DFT results

Pb2CdSnS4 in Pmm2, no. 25 by hybrid DFT (HSE06) (remark: doubtful: it includes the strain energy of another functional's geometry) => formation energy -0.49 eV/atom
Be2SSe in I-42d, no. 122 by PET-OMAD-S (machine-learned potential) => formation energy -0.95 eV/atom
Sr2NiCuP2 in P-6m2, no. 187 by DFT (r2SCAN) => formation energy -0.95 eV/atom
C10H10F4N2Zn in P21/c by HSE06+D3(BJ) => formation energy -0.52 eV/atom
HgZnSSe in P3m1, no. 156 by DFT-PBEsol => formation energy -0.42 eV/atom
CdSn2S3 in Cmmm, no. 65 by DFT (LDA) (remark: doubtful: it includes the strain energy of another functional's geometry) => formation energy -0.66 eV/atom
Co5Al4Ge in P4/mmm, no. 123 by DFT-PBEsol => formation energy -0.52 eV/atom
In2HfC in P63/mmc by BEEF-vdW => formation energy 0.79 eV/atom
Mn2Cu3 in I4/mmm, no. 139 by MACE-MPA-0 (machine-learned potential) (remark: not the ground state) => formation energy 0.12 eV/atom
In3AlNAs3 in P3m1, no. 156 by LAK (remark: doubtful: it includes the strain energy of another functional's geometry) => formation energy -0.23 eV/atom
WMoCo in P3m1, no. 156 by DFT (r2SCAN) => formation energy 0.39 eV/atom
PtSn in Pm-3m, no. 221 by MACE-MPA-0 (machine-learned potential) => formation energy -0.23 eV/atom; vs measured: PtSn (P63/mmc): formation enthalpy = -117 kJ/mol, or -0.607 eV per atom (give or take 0.022, at 298 K, by direct calorimetry)
TaNb3O8F4 in Pmm2, no. 25 by DFT-PBEsol => formation energy -2.91 eV/atom
Li2HgGeS3Se in Cm, no. 8 by PET-OMAD-S (machine-learned potential) => formation energy -0.73 eV/atom
Cu8Co in I4/mmm, no. 139 by DFT (r2SCAN) => formation energy 0.09 eV/atom
ZrCoSn in P-62m, no. 189 by DFT-PBEsol => formation energy -0.56 eV/atom
CaMgAl4 in F-43m by hybrid DFT (HSE06) => formation energy -0.14 eV/atom
TiPdGe in Pnma by SevenNet-0 (machine-learned potential) => formation energy -0.75 eV/atom
C8H24Cl2AuN4O8 in P-1, no. 2 by TM (remark: doubtful: it includes the strain energy of another functional's geometry) => formation energy -0.18 eV/atom
MgYPd in P63/mmc, no. 194 by SCAN (remark: doubtful: it includes the strain energy of another functional's geometry) => formation energy -0.70 eV/atom
In2ScPd3 in P4/mmm by BLYP (remark: doubtful: it includes the strain energy of another functional's geometry) => formation energy -0.54 eV/atom
VMnCo4Ga2 in R3m, no. 160, R3m ordered phase, 75% dissimilar pairs by PET-OMat-S (machine-learned potential) => formation energy -0.26 eV/atom
In4PAsSb2 in Ama2, no. 40 by vdW-DF2 (remark: doubtful: it includes the strain energy of another functional's geometry) => formation energy -0.08 eV/atom
Ba3SrFe2O9 in P-3m1, no. 164 by TM (remark: doubtful: it includes the strain energy of another functional's geometry) => formation energy -2.21 eV/atom
ScSbS in P4/nmm, no. 129 by PET-OMat-S (machine-learned potential) => formation energy -1.06 eV/atom
TiV3C2N2 in P-6m2 by RPA@PBEsol (remark: doubtful: it includes the strain energy of another functional's geometry) => formation energy -0.69 eV/atom
Zr3Hf3GeSi2 in P-62m, no. 189 by hybrid DFT (HSE06) (remark: doubtful: it includes the strain energy of another functional's geometry) => formation energy -0.79 eV/atom
Hg5Zn2Te7 in R-3m, no. 166 by DFT-PBEsol => formation energy -0.08 eV/atom
KHgH3 in Pm-3m, no. 221 by DFT-PBEsol => formation energy -0.01 eV/atom
LuBiO2 in R-3m by hybrid DFT (HSE06) (remark: doubtful: it includes the strain energy of another functional's geometry) => formation energy -2.45 eV/atom
MgTl2HfTe4 in P4/nbm, no. 125 by hybrid DFT (HSE06) (remark: doubtful: it includes the strain energy of another functional's geometry) => formation energy -0.69 eV/atom
SrPtMnGe2 in I-4m2, no. 119 by DFT (LDA) (remark: doubtful) => formation energy -0.53 eV/atom